Calculated properties

1. cadmium zinc molybdenum oxide CdZnMo2O8 (space group #3): GLLB-SC (remark: doubtful) hole mass (harmonic mean over directions) 1.298 m_e
2. Al5As2Sb3 (space group #119): GGA-PBEsol formation energy -0.21 eV/atom
3. gallium aluminum antimonide GaAlSb2 (space group #160), biaxially strained by -2% in the (0001) plane: GGA-PBE calculated band gap 0.53 eV
4. WSeTe, sheet: PET-OMat-S (machine-learned potential) lowest optical phonon at the zone centre (negative if imaginary) 136.1 cm⁻¹
5. indium phosphide InP (space group #187): PET-MAD-S 1.6 (machine-learned potential) formation energy 0.11 eV/atom [experimental value: InP (F-43m): formation enthalpy = -88.7 kJ/mol (298 K)]
6. cubic BaZrO3 (space group Pm-3m): r²SCAN calculated band gap 3.67 eV [experimental value: band gap = 5.3 eV (cubic perovskite)]
7. Bi2ScAlO6 (space group P4/mmm): MACE-MPA-0 (machine-learned potential) volume 12.4 Å³/atom
8. Li2MnN2O8 (space group #100): PBE+U volume 11.3 Å³/atom
9. lithium magnesium carbide LiMgC12 (space group #191): PET-MAD-S 1.6 (machine-learned potential) formation energy 0.02 eV/atom
10. hexagonal Ge2Sb2Te5 (space group P-3m1), -2.4% biaxial strain in the (0001) plane: rVV10 lowest optical phonon at the zone centre (negative if imaginary) -29.20 cm⁻¹
11. Si4C3Ge (space group #6), biaxially strained by -1% in the (001) plane: PET-MAD-S 1.6 (machine-learned potential) volume 12.3 Å³/atom
12. TaRuCoAl intermetallic (space group #99), biaxially strained by -0.75% in the (001) plane: PET-OMAD-S (machine-learned potential) volume 13.5 Å³/atom
13. zinc oxide ZnO, [1-100], [0001] shear strain component = +1.8%: SevenNet-0 (machine-learned potential) energy relative to the unstrained cell 0.437 meV/atom, shear stress 0.627 GPa
14. tin silicide SnSi5 (space group #156), using the GeSi5 cell parameters: GGA-PBEsol mean distance to the nearest neighbour 2.323 Å, mean distance from the Sn site to its 4 nearest neighbours 2.468 Å
15. Co2CuIn intermetallic (space group #156), using the Co2CuAl cell parameters: GGA-PBE resistivity times mean free path, ρλ (in the basal plane) 8.329 10⁻¹⁶ Ω m², resistivity times mean free path, ρλ (along c) 11.41 10⁻¹⁶ Ω m²
16. ScHfCu2 (space group P4/mmm), +1% uniaxial strain along [100]: GGA-PBEsol (remark: without LO-TO splitting) highest zone-center phonon 221 cm-1
17. PbMgSSe (space group #156): PET-MAD-S 1.6 (machine-learned potential) formation energy -0.97 eV/atom
18. AsPSeTe2 (space group R3m): r2SCAN0 calculated band gap 1.21 eV
19. Hf2Rh3Zn3 (space group P4mm): GGA-PBE density of states within about 0.2 eV of the Fermi level 0.456 states/eV per atom
20. barium titanium tantalum oxide Ba2TiTaO6 (space group #225): GGA-PBE formation energy -3.07 eV/atom
21. gamma-TeO2 (space group P212121), +1.5% biaxial strain in the (001) plane: GGA-PBE lattice constant a 4.543 Å, lattice constant b 5.188 Å, lattice constant c 8.759 Å, density 5.135 g/cm³, mean distance to the nearest neighbour 1.898 Å, shortest distance from O to its first shell of neighbours 1.881 Å [experimental value: TeO2 (P212121): a = 4.351, b = 4.898, c = 8.576 Å (diffraction, on the paper's own axes); unstrained TeO2 (P41212): density = 5.9 g/cm³]
22. tungsten molybdenum selenide WMoSe4, freestanding sheet, ε_biax = +3% in plane: HSE06@PBE electron affinity 3.89 eV
23. NaNb4O5F (space group P4/mmm), +2% biaxial strain in the (001) plane, other dimensions held: GGA-PBEsol calculated band gap 0.00 eV
24. HfTi3Se6S2, freestanding sheet, using the HfSn3Se6S2 cell parameters: GGA-PBEsol calculated smallest direct gap 0.253 eV
25. strontium calcium tantalum oxide SrCaTa2O6 (space group #38): GGA-PBEsol density of states within about 0.2 eV of the Fermi level 0.248 states/eV per atom
26. TiNiAl4 intermetallic (space group #38): r2SCAN+rVV10 volume 14.3 Å³/atom
27. BiInO3 (space group R-3): SevenNet-0+D3(BJ) (machine-learned potential) volume 14.5 Å³/atom [experimental value: BiInO3 (Pna21): volume = 13.99 Å³/atom (diffraction)]
28. chromium oxide CrO (space group #131), biaxially strained by -0.8% in the (001) plane: r²SCAN lattice constant a 2.914 Å, lattice constant c 5.407 Å, density 4.918 g/cm³, mean distance to the nearest neighbour 1.988 Å, shortest distance from Cr to its first shell of neighbours 1.988 Å, longest distance from Cr to its first shell of neighbours 1.988 Å
29. FePt4Ni3 intermetallic (space group #99): PET-OMat-S (machine-learned potential) bulk modulus 159 GPa
30. WO2F2 (space group #26): LDA electron effective mass 0.63 m_e
31. lithium tantalum niobium oxide Li2TaNbO6 (space group #146): AM05 calculated smallest direct gap 4.161 eV
32. GeSi3O8 (space group #12): SevenNet-0 (machine-learned potential) volume 8.4 Å³/atom